Calculated properties

When AlCdCuS$_3$ (space group No. 20) is calculated with r²SCAN, the electron mass in the lightest direction is 0.22 mₑ, the electron mass in the heaviest direction is 0.24 mₑ, the electrons' distance to the next band at their edge is 1.13 eV, the electrons' least distance to the next band, among the states near their edge is 1.05 eV, the distance from the electrons' edge to the other spin's is 0.00 eV and the hole mass in the lightest direction is 2.01 mₑ.
When La4Sn2O (space group I4/mmm) is calculated with r2SCAN+rVV10, the elongation of the equilibrium shape is 1, the flatness of the equilibrium shape is 1.32, the share of the equilibrium shape on its main form of face is 41 %, the mean surface energy of the equilibrium shape is 0.829 J/m², the formation energy of a 5 nm particle is -1.310 eV per atom and the sphericity of the equilibrium shape is 0.92.
When Ni$_3$Fe$_3$B$_2$ (10$\bar{2}$) (space group No. 4) is calculated with r²SCAN, the surface energy is 2.56 J/m².
When Tl$_3$Er$_5$ (103) (space group No. 140) is calculated with r2SCAN+rVV10, the work function is 3.46 eV.
We ran r²SCAN on Zr$_4$CN (110) (space group No. 74) (remark: on (110), next to Zr) and found that its energy of H2O's fragments side by side in r2SCAN is -2.86 eV.
When AuS$_2$Br (space group No. 20) is calculated with the study of doping limits (r2SCAN+rVV10, against HSE06's band edges), the n-type doping limit below the conduction-band bottom is 0.32 eV.
When Pt$_5$Mg$_2$Ge (201) (space group No. 55) is calculated with RPBE, the adsorption energy of whole H2O in RPBE is -0.53 eV.
Experimentally, RbAuSe2O8 (C2/m) has a volume of 15.55 Å³/atom (diffraction). When RbAuSe$_2$O$_8$ (space group No. 12) is calculated with optB86b-vdW, the volume is 15.7 Å³ per atom.